DFT results

We ran MGGAC on the (101) surface of InGaTe2 (I4/mcm) (10.4 Å film) and found that its IP is 4.39 eV. When orthorhombic yttrium indium sulfide (Y3InS) (Cmcm, #63) is calculated with r2SCAN+SOC, the electronic density of states near the Fermi level (within about 0.4 eV) is 0.699 states/eV per atom. We ran r2SCAN on the (010) surface of La5YIn6 (Immm) (7.7 Å film) and found that its γ_surf is 1.05 J/m^2. We ran HSE06 on a neutral Ge vacancy defect (Vac_{Ge}) (site 3 of 3) in tetragonal calcium copper zinc germanide (Ca2Cu3ZnGe4) (P-4m2, #115) (30-atom cell, from the pure elements) (remark: doubtful: it includes the strain energy of another functional's geometry) and found that its formation energy E_f is 1.72 eV. We ran PET-OMAD-S (machine-learned potential) on neutral In on the Pt site (In_{Pt}) in trigonal intermetallic Mg3RhPt2In3 (P31m, #157) (54-atom cell, from the pure elements) and found that its formation energy E_f is 1.23 eV. We ran vdW-DF-cx on the (110) surface plane of monoclinic palladium zinc antimonide (Pd8Zn2Sb) (C2/m, #12) (7.7 Å film) and found that its workfunction is 4.50 eV. When H incorporated on the O sublattice (H_{O}) in scrutinyite-type SnO2 (1 in 16) is calculated with HSE06, the calculated largest gap near E_F is 3.418 eV and the calculated electronic gap between occupied and empty levels is 0.000 eV. In the lab, SnO2 (Pbcn) shows a band gap of 3.74 eV (film, optical transmission). When the (100) surface of Ti8Si (I4/mmm) (17.2 Å film) is calculated with HSE06 (remark: doubtful: it includes the strain energy of another functional's geometry), the γ_surf is 2.08 J/m^2.